DFT results

WSeS (space group P-6m2) | hybrid DFT (HSE06) | calculated band gap: 1.17 eV [measured: WSeS (P3m1): optical gap 1.84 eV (film, 1 layer, photoluminescence band centre)]
Ra2TiSnO6 (space group Fm-3m, No. 225) | G0W0@r2SCAN, with spin-orbit coupling where it matters, averaged at 300 K, over all directions | mean hole mass by G0W0: 1.16 mₑ
CuHg2AlTe4 (space group I-42m, No. 121), temperature: 600, bands: hse06, carriers: electrons, doping: 19 | perturbation theory (r2SCAN) | electronic permittivity, as AMSET was given it: 11.6
lithium oxide (space group I4_1/amd, No. 141) | DFT (r2SCAN) | formation energy: -1.88 eV/atom [measured: Li2O (Fm-3m): formation enthalpy -598 kJ/mol, or -2.066 eV/atom (298 K, Kubaschewski thermochemical tables)]
Si2OS3 (space group P2/c, No. 13) | r2SCAN+rVV10 | density: 2.07 g/cm³ | energy above competing phases: 62 meV/atom | cohesive energy: 4.89 eV/atom
Ti2GeN (space group P63/mmc) | DFT (r2SCAN) | resistivity at 300 K of a square wire 8 nm wide in r2SCAN, with any correction for spin-orbit coupling: 22.9 μΩ cm | Drude lifetime of the electrons at 300 K in r2SCAN, with any correction for spin-orbit coupling: 9.4 fs | phonon-limited resistivity at 77 K by Ziman's formula in r2SCAN, with any correction for spin-orbit coupling: 2.03 μΩ cm | plasma energy in r2SCAN, with any correction for spin-orbit coupling: 5.20 eV | rise of the phonon-limited resistivity with temperature at 300 K: 0.416 % per K | ratio of the highest to the lowest resistivity by direction in r2SCAN, with any correction for spin-orbit coupling: 2.73
(H3O)Mn7FeO16 (space group P1, No. 1) | r2SCAN+U | density: 4.31 g/cm³ | energy above competing phases: 19 meV/atom
CdBe2Te3 (space group Cmc2_1, No. 36) | r2SCAN+rVV10 | density: 5.50 g/cm³ | energy above competing phases: 18 meV/atom | cohesive energy: 3.23 eV/atom
BaMg7Al4Te14 (space group Cm) | r2SCANh | magnetic moment: 0.00 μB/atom
Sc7Ti4N12 (space group P-1) | DFT (PBEsol) | magnetic moment: 0.00 μB/atom
MgHf4S8 (space group F-43m, No. 216) | r2SCAN+rVV10 | density: 5.83 g/cm³ | energy above competing phases: 26 meV/atom | cohesive energy: 5.85 eV/atom | states at Fermi level: 0.46 per eV per atom
CdZnTeSe (space group R3m) | HSE06+D3 | formation energy: -0.62 eV/atom